Simulation summary

Compound	Space group	Case	measured	Theory	Average volume per atom [Å^3/atom]
SrRu2Pb2	I4/mmm	-	-	TM	24.0
HfS3 (hafnium trisulphide)	Cmcm, orthorhombic	under biaxial strain of -1% in the (010) plane	-	PET-MAD-S 1.6+D3(BJ) (machine-learned potential)	20.4
LaCrCl2F4	I4/mmm, tetragonal	-	-	PBEsol	22.4
chalcopyrite AGS	-	-	volume = 21.15 Å³/atom (diffraction)	r2SCAN	21.5
Ti2Si3	P-4c2, tetragonal	-	-	r2SCAN	16.7
Rb2Li4UO6	P-3m1, trigonal	-	-	PBEsol+U+D3(BJ)	13.2
CaSc2In4	I4/mmm	-	-	r2SCAN	24.8
Sn2Ge5Te7	R-3m, rhombohedral	uniaxial strain ∥ [0001]: +2%	-	PBEsol	27.4